Simulation summary

rev-vdW-DF2 predicts that monoclinic V3Te2Se4 (space group Cm) (uniaxially strained by -2% along [010]) has an average volume per atom of 21.1 Å³ per atom.
SOGGA gives CaYCu2Sn2 (space group P-3m1) an average volume per atom of 21.4 Å³ per atom.
PBEsol gives C14 ZrMn2 (space group P6_3/mmc) (spin-polarized, FM) an average volume per atom of 13.8 Å³ per atom.
PET-OMat-S (machine-learned potential) gives rhombohedral Sc4NiPt2Co (space group R-3m) an average volume per atom of 16.9 Å³ per atom.
PET-OMAD-S (machine-learned potential) predicts that trigonal Ti4W5 (space group P-3m1) ((10-10)-plane biaxial strain: +1%) has an average volume per atom of 15.7 Å³ per atom.
PBEsol gives monoclinic Na4In4Po3Te (space group Cm) an average volume per atom of 32.7 Å³ per atom.
rVV10 predicts that C4H4O2 (space group P21) (+1% biaxial strain in the (001) plane) has an average volume per atom of 10.0 Å³ per atom. When unstrained C4H4O2 (P21) is measured, the volume is 10.86 Å³/atom (298 K, diffraction).
r2SCAN+SOC predicts that orthorhombic V2WSi6 (space group C222) (uniaxially strained by -2% along [001]) has an average volume per atom of 12.7 Å³ per atom.
PET-OMat-S (machine-learned potential) predicts that trigonal Ta2W3Ru4 (space group P-3m1) has an average volume per atom of 15.8 Å³ per atom.
rev-vdW-DF2 predicts that beta-InSe (2 GPa) has an average volume per atom of 28.2 Å³ per atom.
PET-MAD-S 1.6+D3(BJ) (machine-learned potential) gives monoclinic C4H5N2O3P (space group P2_1/c) (2 GPa) an average volume per atom of 9.1 Å³ per atom. In the lab, C4H5N2O3P (P21/c) at ambient pressure shows a volume of 10.90 Å³/atom (293 K, diffraction).
r2SCAN predicts that rhombohedral Ag3NO3Se (space group R3c) (uniaxially strained by +0.5% along [1-100]) has an average volume per atom of 14.9 Å³ per atom.